First-principles data

tetragonal NdBiO2Cl2(100) surface (P4mm)
functional: r2SCAN
specific surface energy: 0.8 J/m²

trigonal PdTe5 (P-3m1)
functional: r²SCAN, for the best-conducting or the mean polarisation
remark: above a zero of ε1 at 0.52 eV that is too damped to count
energy of the first plasmon for the polarisation of highest conductivity or averaged over polarisations: 17.52 eV

orthorhombic KLaNb2O7 (Amm2)
functional: r²SCAN+rVV10
maximum acousto-optical figure of merit n⁶p²/(ρv³) for longitudinal sound waves: 9.20 10⁻¹⁵ s³/kg
maximum Brillouin figure of merit n⁷p²/(ρv): 190.8 10⁻⁹ m² s/kg
pressure coefficient of the mean refractive index: 6.98 10⁻³ per GPa

orthorhombic LiMgAlMo3O12 (Pna21)
functional: HSE06
formation energy: -2.3 eV per atom

tetragonal MgAl2Te4 (I-4)
functional: r²SCAN+rVV10
maximum directional lattice thermal conductivity at 300 K from the Boltzmann transport equation with r2SCAN: 6.05 W/mK

monoclinic Sc3AsTe3 (P21/m)
functional: r2SCAN
net magnetization: 0.0 μ_B/atom

In3Se4 (Fd-3m)
functional: Meep, on r²SCAN
WGP ER (λ = 365 nm): 19.6 dB
optical transmission through the wire-grid polarizer (WGP) at 365 nm: 71 %

ScTiSn (P4/nmm)
functional: r²SCAN+rVV10, for the best-conducting or the mean polarisation
remark: above a zero of ε1 at 0.60 eV that is too damped to count
energy of the first plasmon for the polarisation of highest conductivity or averaged over polarisations: 15.00 eV

orthorhombic Ti6Re5Sn (Immm)
functional: r2SCAN
cell volume per atom: 16 Å^3/atom

B2 RhAl
functional: r2SCAN
bulk modulus B_0: 216 GPa

hexagonal K3As (P63cm)
functional: r²SCAN+rVV10
formation energy: -0.5 eV per atom
lab value: K3As (P63/mmc): formation enthalpy -190 kJ/mol, or -0.48 eV/atom (298 K, thermochemical tables)

monoclinic IrSb2 (P21/c)
functional: r²SCAN+rVV10
net magnetization: 0.0 μ_B/atom

monoclinic HfSe2S (P21/m)
functional: Boltzmann equation in r²SCAN+rVV10
remark: relaxed again to a c axis 6% shorter than its try's
r2SCAN BTE coherent share of κ_lat at 300 K: 6.81 %
average frequency-normalised phonon linewidth at 300 K (Boltzmann transport, r2SCAN): 5.83 %
lattice thermal conductivity (κ_xx + κ_yy + κ_zz)/3 at 300 K (r2SCAN, BTE): 2.05 W/mK

orthorhombic Sr2Si3 (Cmcm)
functional: r2SCAN
formation energy: -0.5 eV per atom

trigonal GeSb4Se4 (P-3m1)
functional: r²SCANh
net magnetization: 0.0 μ_B/atom

CsCuCdS2 (I-4m2), (114) surface
functional: r2SCAN
remark: perhaps lowered by a distortion
specific surface energy: 0.2 J/m²